Computed values

crystal & space group & system & functional & remark & result & experiment \\
\hline
Mg2Zn4Se4STe & P1, #1 & - & r2SCAN & - & cell volume per atom 24.3 Å³/atom & - \\
In3Al2As5 & R3m & at 2 GPa & PBEsol & - & cell volume per atom 25.2 Å³/atom & - \\
MgAuIn & F-43m & - & HISS & - & calculated energy band gap 0.00 eV & - \\
SrCoSi6 & P4/mmm & on the lattice of SrCoAl6 & HSE06 & doubtful: a control may not isolate what it is meant to, or may not be quite as described & DOS within ~0.2 eV of E_F 0.265 states/eV per atom & - \\
lithium aluminum disulfide (LiAlS2) & P6_3/mmc, #194 & - & PBE0 & - & calculated energy band gap 3.58 eV & - \\
Li2MgCdSb2 & P-4m2 & - & PBEsol & - & CBM effective mass 0.11 m_e & - \\
Nb2PtAu & Cmmm, #65 & - & HSE06 & - & DOS within ~0.2 eV of E_F 0.460 states/eV per atom; Fermi-surface average of v_F 6.082 10⁵ m/s & - \\
LiCo2Ge & I4/mmm, #139 & - & r2SCAN & - & lattice parameter a 3.917 Å; unit-cell edge length c 5.541 Å; calculated density 7.713 g cm⁻³; mean nearest-neighbor separation 2.399 Å; average bond length from Co to its 8 closest atoms 2.399 Å & - \\
PbTi2O5 & Pmmn, #59 & under 6 GPa & GW (G0W0 from PBE) & - & calculated smallest valence-to-conduction band gap at the same k-point 3.804 eV & - \\
HZO (HfZrO4) & I4_1/a, #88 & - & r2SCAN & - & max. Γ phonon freq. (computed cell) 718.8 cm-1; energy relative to the composition-weighted average of HfO2 and ZrO2 in their P42/nmc forms 0.851 meV per atom & - \\
ZrTiSi2 & P21/m & - & SevenNet-l3i5 (machine-learned potential) & - & formation energy -0.83 eV per atom & - \\
RhIrNi2Al4 & Pmm2, #25 & - & PBEsol & - & cell volume per atom 12.6 Å³/atom & - \\
TlGa3Te4S4 & P1, #1 & - & LAK & doubtful: it includes the strain energy of another functional's geometry & formation energy -0.11 eV per atom & - \\
FrAu2CuS2 & C2/m, #12 & - & r2SCAN & - & CBM effective mass 0.35 m_e & - \\
BaV2F6 & P-31m & - & TM & not the ground state & formation energy -3.05 eV per atom & - \\
CsGeFBr2 & P2_1/m, #11 & - & HSE06 & - & calculated energy band gap 3.75 eV & - \\
Rb4AlGa3Si2Ge2 & Imm2, #44 & - & HSE06 & - & cell volume per atom 30.2 Å³/atom & - \\
AgNCO & Cmcm, #63 & - & LDA & - & cell volume per atom 14.2 Å³/atom & - \\
Ga3AlAs2Bi2 & P3m1, #156 & - & PBEsol & without LO-TO splitting & highest Γ-point phonon frequency 332 cm-1 & - \\
Ga5PAs4 & I-4m2, #119 & - & GFN1-xTB (tight binding) & - & elastic modulus C44 38.70 GPa; isotropic Poisson ratio (VRH) 0.276; empirical Vickers hardness estimate 4.644 GPa; polycrystalline longitudinal elastic wave velocity v_l 4.571 km/s; polycrystalline shear wave velocity 2.542 km/s; Debye temperature Θ_D from the average sound velocity 293.4 K & - \\
YAgSe2 & P-42_1m, #113 & - & PBEsol & - & CBM effective mass 0.32 m_e & - \\
PZO (PbZrO3) & R-3c, #167 & - & HSE06 & - & cell volume per atom 14.1 Å³/atom & PbZrO3 (Pbam): volume 14.25 Å³/atom (300 K, diffraction) \\
CrB-type niobium monoboride & - & (001) plane strained biaxially by +1.6%, remaining dimensions unchanged & HSE06 & without LO-TO splitting & highest Γ-point phonon frequency 607 cm-1 & - \\
Rh2PtCoAl4 & R-3m, #166 & - & HSE06 & without LO-TO splitting & highest Γ-point phonon frequency 335 cm-1 & - \\
CsSrCO3F & P-6m2, #187 & - & vdW-DF2 & - & cell volume per atom 18.6 Å³/atom & - \\
KGaPo2 & I4/mcm, #140 & - & PET-MAD-S 1.6 (machine-learned potential) & - & wavenumber of the lowest-lying optical phonon at the Brillouin zone centre (negative if imaginary) 39.21 cm-1 & - \\
Ti4O & Pm-3m, #221 & keeping the Zr4O lattice & HSE06 & - & DOS within ~0.2 eV of E_F 0.590 states/eV per atom & - \\
MgCdGe2P4 & I-4, #82 & - & r2SCAN & - & harmonic mean of the directional hole effective masses 0.285 m_e & - \\
Cr2MoMn & R-3m, #166 & - & PBEsol & doubtful & compression modulus 213 GPa & - \\
Cs2K2Mg4SbAs3 & I4mm, #107 & - & PBEsol & - & polycrystalline longitudinal elastic wave velocity v_l 3.325 km/s; polycrystalline shear wave velocity 1.957 km/s; Debye temperature Θ_D from the average sound velocity 207.7 K & - \\
ZrPt6Al & P4/mmm & - & EAM (force field) & - & elastic modulus C44 35.85 GPa; isotropic Poisson ratio (VRH) 0.425; polycrystalline longitudinal elastic wave velocity v_l 3.686 km/s; polycrystalline shear wave velocity 1.328 km/s; Debye temperature Θ_D from the average sound velocity 177.8 K & - \\
Cr2MoIr6Zn3 & Cmmm, #65 & - & HSE06 & - & formation energy -0.09 eV per atom & - \\